First-principles data

[PET-MAD-S 1.6 (machine-learned potential)] rock-salt scandium nitride (No. 225): volume = 11.2 Å³ per atom; vs expt.: volume = 10.94 Å³/atom (diffraction)
[PET-OMAD-S+D3(BJ) (machine-learned potential)] beta-copper(I) chloride, +0.8% [1-100] uniaxial strain: volume = 17.9 Å³ per atom; vs expt.: unstrained CuCl (P63mc): volume = 21.25 Å³/atom (diffraction)
[PBEsol] monoclinic Si4Ti3V (No. 6), pressurized to 5 GPa: volume = 13.7 Å³ per atom
[MACE-MPA-0 (machine-learned potential)] trigonal ordered ZnS0.875Se0.125 (No. 156), pressurized to 20 GPa: volume = 17.2 Å³ per atom